Computed values

Compound, Space group, System, Functional, Remark, Result, measured
ordered Hf0.5Zr0.5O2, "Cmmm, no. 65", -2% biaxial strain in the (001) plane, DFT (PBEsol), -, wavenumber of the lowest-lying optical phonon at the Brillouin zone centre (negative if imaginary) 70.24 cm⁻¹; ε∞ (isotropic average) 4.970; long-wavelength refractive index n∞ averaged over polarisation directions 2.229, -
TaNbO5, "C2/m, no. 12", at 2 GPa, DFT (r2SCAN), -, volume per atom 13.7 Å^3/atom, -
ScInAl4N6, "Cm, no. 8", -, PW91, doubtful, direction-averaged hole mass mh (harmonic mean) 1.219 m_0, -
ordered W0.5Mo0.5Co, "Cmmm, no. 65", -, DFT (PBE), -, computed band-gap energy 0.00 eV, -
Ni3In3Sn2, "Pm, no. 6", -, SCAN, doubtful: it includes the strain energy of another functional's geometry, formation enthalpy -0.03 eV atom⁻¹, -
Pt3Cd3Al2, Pmm2, -, DFT (PBE), -, computed band-gap energy 0.00 eV, -
Sn2PbSi, P3m1, on the lattice of Sn2GeSi, LAK, -, "near-Fermi-level density of states (DOS, window half-width ≈ 0.2 eV) 0.128 states/eV per atom", -
GaAl5N6, P-6m2, -, DFT-LDA, -, electron effective mass m* 0.37 m_0, -
CuGaBTe4, I-4, -, DFT (PBE), -, formation enthalpy -0.02 eV atom⁻¹, -
GeSc2Te4, -, two-dimensional crystal, DFT-LDA, -, valence band maximum below the vacuum level 5.40 eV, -
Sc2GaN3, "P-3m1, no. 164", -1.5% biaxial strain in the (0001) plane, DFT (PBE), -, computed minimum direct band gap 1.874 eV, -
rock-salt GeS, -, -, DFT (PBEsol), -, volume per atom 19.0 Å^3/atom, GeS (Pnma): volume = 20.54 Å³/atom (diffraction)